CuHg4Ni (P4/mmm, No. 123) by DFT (r2SCAN) => bulk modulus 80 GPa
N2S3Sm4 (C2/m, No. 12) by r²SCAN+rVV10 => bulk modulus 81 GPa
Li3MoO3F3 (R3) by DFT (r2SCAN) => bulk modulus 66 GPa
CsF4Mn (P4/n, No. 85) by r²SCAN+U => bulk modulus 41 GPa [expt.: bulk modulus 25 GPa (powder, 295 K, energy-dispersive X-ray diffraction under pressure)]
FSTb (P4/nmm, No. 129) by DFT-PBE => bulk modulus 106 GPa
L10 PtV by DFT (r2SCAN) => bulk modulus 223 GPa
TmNi3IrB4 (Pmn21) by DFT-PBE => bulk modulus 220 GPa
Au2Ba3Bi2Ca (Pn-3m, No. 224), NSP calculation by r²SCAN+rVV10 => bulk modulus 37 GPa
reidite (O4SiZr) by DFT-PBE => bulk modulus 221 GPa [expt.: O4SiZr (phase not stated): bulk modulus 228 GPa]
Ge4LiPt (I4/mcm, No. 140), NSP calculation by DFT (r2SCAN) => bulk modulus 81 GPa
Br4HgRb2 (P2_1, No. 4) by r²SCAN+rVV10 => bulk modulus 12 GPa
AlNiSc (P-62m, No. 189) by DFT (r2SCAN) => bulk modulus 117 GPa
Zr2Nb5Ga (P4/mmm) by DFT-PBE => bulk modulus 138 GPa
Be4CMgN2 (R-3m, No. 166) by DFT-PBE => bulk modulus 188 GPa
MgO6TeTi (P4_2nm, No. 102) by DFT (r2SCAN) => bulk modulus 184 GPa
PtScSi (Pnma, No. 62) by DFT (r2SCAN) => bulk modulus 161 GPa
HfLi2NiO4 (I-4m2, No. 119) by DFT (r2SCAN) => bulk modulus 143 GPa
K2PtTe2 (Immm, No. 71) by r²SCAN+rVV10 => bulk modulus 28 GPa
rutile-type O2Si by DFT (r2SCAN) => bulk modulus 310 GPa [expt.: bulk modulus 316 GPa (stishovite, adiabatic)]
LaAuIn (P-6m2) by DFT (r2SCAN) => bulk modulus 71 GPa
B2C7W8 (R-3m, No. 166) by DFT (r2SCAN) => bulk modulus 391 GPa
NbRbS2 (P6_3/mmc, No. 194) by DFT (r2SCAN) => bulk modulus 76 GPa
Be2Ru (P4/nmm, No. 129) by DFT (r2SCAN) => bulk modulus 193 GPa
TlNiCl3 (Pm-3m) by r²SCAN+rVV10 => bulk modulus 51 GPa
KNOSi (Pca2_1, No. 29) by DFT (r2SCAN) => bulk modulus 95 GPa
MgPd2Ti2V (P4/mmm, No. 123) by DFT (r2SCAN) => bulk modulus 122 GPa
Mg2Ti2NbN5 (P63mc) by DFT (r2SCAN) => bulk modulus 238 GPa
HfPt2Si (P6_3/mmc, No. 194) by DFT (r2SCAN) => bulk modulus 216 GPa
C4CrSc2Ti (Immm, No. 71), NSP calculation by DFT (r2SCAN) => bulk modulus 208 GPa
BaF4Zn (Cmc2_1, No. 36) by r²SCAN+rVV10 => bulk modulus 63 GPa
Cl2O6P2Th (P2_1/c, No. 14) by r²SCAN+rVV10 => bulk modulus 39 GPa
EuO4Sb (C2/c, No. 15) by DFT (r2SCAN) => bulk modulus 139 GPa